When rhombohedral KCu4As2 in R-3m is calculated with r2SCAN, the computed Eg is 0.00 eV.

When monoclinic PBrCl3 in P21 is calculated with r²SCAN+D4, the crystal density is 2.42 g/cm^3.

We ran r2SCAN on cubic ThNiSn in F-43m and found that its average volume per atom is 23.5 Å³ per atom. Measurements on ThNiSn (F-43m) find a volume of 23.31 Å³/atom (diffraction).

We ran PBE on cubic CaCo2 in Fd-3m and found that its magnetic moment per atom is 0.86 Bohr magnetons per atom.

When monoclinic H2SO4 in C2/c is calculated with diffusion Monte Carlo on cohesion (with LDA's fixed nodes), the DMC cohesive energy is 3.84 eV/atom.

When Na2MnSiO4 in Pc is calculated with PBE, the crystal density is 2.98 g/cm^3, the energy above the convex hull of competing phases is 13 meV per atom and the cohesion energy is 4.99 eV/atom.

When monoclinic NaNi3O6 in C2/m is calculated with r²SCAN+U, the magnetic moment per atom is 0.30 Bohr magnetons per atom.

When monoclinic Ti5O7Cl6 in C2 is calculated with r2SCAN, the magnetic moment per atom is 0.00 Bohr magnetons per atom.

When LiAgSnF6 in P-31c is calculated with r2SCAN, the computed Eg is 2.66 eV.

When trigonal Mn2TcF6 in P-31m is calculated with r²SCAN+U, the average volume per atom is 14.1 Å³ per atom.

We ran PBE on tetragonal Li2(BF4)F in P4222 and found that its elastic shear modulus is 5.5 GPa and its Young modulus is 15 GPa.

We ran PBE on hexagonal B3P3N8 in P-6 and found that its bulk modulus B is 268 GPa.

When triclinic CuMnF4 in P-1 is calculated with r²SCAN+rVV10, the average volume per atom is 12.0 Å³ per atom.

When Ni3TaSe4 in P-43m is calculated with r²SCAN+rVV10, the crystal density is 6.84 g/cm^3, the cohesion energy is 4.71 eV/atom and the N(EF) is 0.32 per eV per atom.

We ran r2SCAN on hexagonal Zr3Rh2IrSn3 in P-62c and found that its crystal density is 9.90 g/cm^3, its cohesion energy is 5.81 eV/atom and its N(EF) is 0.368 per eV per atom.

When ZrPtH in P4/nmm is calculated with PBEsol, the formation energy from the elements is -0.87 eV/atom.

When rhombohedral TlInCl2 in R-3m is calculated with r²SCAN+rVV10, the magnetic moment per atom is 0.00 Bohr magnetons per atom.

We ran HSE06 on hexagonal GdCl3 and found that its computed direct band gap is 5.29 eV.

When tetragonal CaNiSb in P4/nmm is calculated with r²SCAN+rVV10, the magnetic moment per atom is 0.00 Bohr magnetons per atom.

When K2Sn(OH)6 in R-3 is calculated with PBE, the average volume per atom is 11.1 Å³ per atom. As measured, it has a volume of 10.55 Å³/atom (diffraction).

When rhombohedral ErBr3 in R-3 is calculated with optB86b-vdW, the average volume per atom is 33.3 Å³ per atom.

We ran r²SCAN+rVV10 on orthorhombic CoOF in Pca21 and found that its formation energy from the elements is -1.69 eV/atom.

When cubic Mn3ReN4 in P-43m is calculated with r2SCAN, the average volume per atom is 12.0 Å³ per atom.

We ran r2SCAN on Li2Fe4S7 in P1 and found that its average volume per atom is 20.5 Å³ per atom.